DFT results

[r²SCAN+rVV10] Fr6Po2O (P-3m1, no. 164): cell volume per atom = 45.6 Å^3/atom
[r²SCAN+rVV10] C14H14BrFO (P1, no. 1): cell volume per atom = 9.4 Å^3/atom
[r²SCAN+rVV10] Sr2Sn2AsP (P4mm, no. 99): cell volume per atom = 29.0 Å^3/atom
[r2SCAN meta-GGA] Rh3Zn2 (P4/mmm, no. 123): cell volume per atom = 13.4 Å^3/atom
[r²SCAN+rVV10] Er4OsBr4 (C2/c, no. 15): cell volume per atom = 27.2 Å^3/atom
[r2SCAN meta-GGA] Cr2Rh8Pt (C2/m, no. 12): cell volume per atom = 13.7 Å^3/atom
[r²SCAN+rVV10] C12H8ClNO2S2 (P-1, no. 2): cell volume per atom = 11.2 Å^3/atom
[r2SCAN meta-GGA] La2YIn3 (P4/mmm, no. 123): cell volume per atom = 29.4 Å^3/atom
[r2SCAN meta-GGA] Li2CeMgSe4 (P2/m): cell volume per atom = 22.3 Å^3/atom
[r2SCAN meta-GGA] Mo2Ni5Pt2 (C2/m, no. 12): cell volume per atom = 12.7 Å^3/atom
[r²SCAN+rVV10] KSn2I8 (C2/m, no. 12): cell volume per atom = 47.2 Å^3/atom
[r2SCAN meta-GGA] Zr5NbRu6 (Immm, no. 71): cell volume per atom = 17.0 Å^3/atom
[r²SCAN+U] BiCrO4 (Cmcm, no. 63): cell volume per atom = 15.1 Å^3/atom
[r2SCAN meta-GGA] Y2Zr4Zn3N3 (C2/c): cell volume per atom = 16.9 Å^3/atom
[r2SCAN meta-GGA] HfRh4In3 (I4/mmm, no. 139): cell volume per atom = 16.6 Å^3/atom
[r2SCAN meta-GGA] Cu3(CO3)2(OH)2 (P2_1/c, no. 14): cell volume per atom = 10.1 Å^3/atom; vs measured: volume 10.11 Å³/atom (diffraction)